DFT results

1. wurtzite-kesterite Ag2ZnSiS4: G0W0 with spin-orbit coupling calculated band gap 3.09 eV; vs measured: optical gap = 3.28 eV (at an unstated temperature, by diffuse reflectance spectroscopy)
2. NdNiAl (space group P-62m, #189): r2SCAN density 6.60 g/cm³, energy above competing phases 8 meV/atom, states at Fermi level 0.72 per eV per atom
3. La8GaAl7O24(110) surface (space group Pm-3m, #221): r2SCAN (remark: may be polar) surface energy 4.13 J/m2
4. Zr5AgHg2 (space group I4/mmm, #139), neutral V_Ag, Ag-rich conditions: r2SCAN defect formation energy 1.45 eV
5. Mn2FeRh2Pd2Pb (space group Pmmn): r2SCAN largest atomic moment 4.10 μB, magnetisation 0.00 T, size of the spin polarisation at Fermi level 0.00 %, lead of parallel spins over the best other order -8 meV per magnetic atom
6. TlInSe2 (space group R-3m, #166): r2SCAN+rVV10 energy of formation -0.65 eV/atom
7. Pt4Ge2As3Se3 (space group P2_1, #4): r2SCAN net moment 0.00 μB/atom
8. ZrNiGe (space group P-62m): r2SCAN+rVV10 volume 15.4 Å³/atom